Q: What does rVV10 give for GaCl (C2/m) (remark: doubtful: it relaxed to a cell whose proportions differ from the given one's by over 8%; without LO-TO splitting)?
A: The highest-frequency Γ mode without LO–TO splitting is 291 cm⁻¹.

Q: What does GGA-PBEsol give for Li4NCl (R-3m) ((0001) plane strained biaxially by +0.5%)?
A: The out-of-plane strain normal to (0001) is -0.209 %.

Q: What does HSE06 give for Mg2AsH (R-3m) (remark: doubtful: the cell is unstable against strain in DFT)?
A: The elastic constant C11 is 85.80 GPa, the elastic constant C12 is 62.85 GPa, the elastic constant C13 is 55.86 GPa, the elastic constant C33 is 66.47 GPa and the elastic constant C44 is 69.72 GPa.

Q: What does LDA give for TiAg2Al3 (Pm)?
A: The DOS within ~0.2 eV of EF is 0.376 states/eV per atom.

Q: What does GGA-PBEsol give for Hf3Zr (P-6m2)?
A: The cell volume per atom is 21.8 Å^3/atom.

Q: What does GW (G0W0@r2SCAN) give for Na3In2GaO6 (P-31m) (uniaxial [0001] strain of -1%)?
A: The computed VBM–CBM gap is 4.18 eV.

Q: What does rVV10 give for WNi6Sn (P4/mmm)?
A: The E_form is -0.09 eV/atom.

Q: What does r²SCAN give for BiNbO4 (Cmc21) ((001) plane strained biaxially by -1%)?
A: The total (electronic + ionic) dielectric constant is 146.9.
As measured, unstrained BiNbO4 (Pnna) has a static permittivity of 41 (ceramic, sintered at 920 C with ZnO-B2O3 aid, microwave frequency).

Task: estimate the MACE-MPA-0 (machine-learned potential) result for Bi2Si2O7 (C2/m).
Answer: cell volume per atom 14.3 Å^3/atom

Task: estimate the PET-OMAD-S+D3(BJ) (machine-learned potential) result for ordered Hf0.5Zr0.5Se5 (Amm2).
Answer: cell volume per atom 23.4 Å^3/atom

Task: estimate the EAM (force field) result for TaPt (P4/mmm) (remark: doubtful: it relaxed to a cell whose proportions differ from the given one's by over 8%).
Answer: cell volume per atom 16.6 Å^3/atom

Q: What does MACE-MPA-0 (machine-learned potential) give for Sc2PdAg (P4/mmm)?
A: The compression modulus is 79 GPa.

Task: estimate the r²SCAN result for 10H-ZnS.
Answer: total (electronic + ionic) dielectric constant 8.5
Experimentally, ZnS (cubic, F-43m) has a static permittivity of 8.32.

Task: estimate the HSE06 result for Ag2TlInI4 (P2/m).
Answer: computed smallest direct gap 2.475 eV

Task: estimate the GGA-PBEsol result for ordered Zn0.5Hg0.5S (Pmn21) ((001) plane strained biaxially by +1.5%) (remark: without LO-TO splitting).
Answer: highest-frequency Γ mode without LO–TO splitting 314 cm⁻¹

Task: estimate the PET-OMat-S (machine-learned potential) result for Y2Sc2Si2N (I4/mmm).
Answer: lowest zone-center optical phonon frequency (negative if imaginary) 110.3 cm⁻¹

Task: estimate the MS-PBEl result for CaZrO3 (R-3).
Answer: E_form -3.29 eV/atom
In the lab, CaZrO3 (Pnma) shows a formation enthalpy of -1776 kJ/mol (powder, 298.15 K, hydrofluoric acid solution calorimetry).

Task: estimate the vdW-DF2 result for ZnN2F2 (C2/m) (remark: doubtful).
Answer: mh* (harmonic average over directions) 4.613 mₑ

Q: What does LDA give for Mg6SeS5 (P-62m)?
A: The cell volume per atom is 17.7 Å^3/atom.

Q: What does r²SCAN give for RbKAg2Te2 (C2/m)?
A: The cell volume per atom is 33.1 Å^3/atom.

Task: estimate the r²SCAN result for Sc2ZnGeN4 (I-4) ((110) plane strained biaxially by +2.4%).
Answer: cell volume per atom 13.2 Å^3/atom

Q: What does GGA-PBEsol give for Ru2TiAl3 (Amm2) (remark: doubtful: it relaxed to a cell whose proportions differ from the given one's by over 8%)?
A: The E_form is -0.59 eV/atom.

Task: estimate the LDA result for MgHgS2 (R-3m).
Answer: E_form -0.84 eV/atom

Q: What does r2SCAN+D4 give for NOBrF4 (I4cm) (pressure: 3 GPa)?
A: The cell volume per atom is 13.2 Å^3/atom.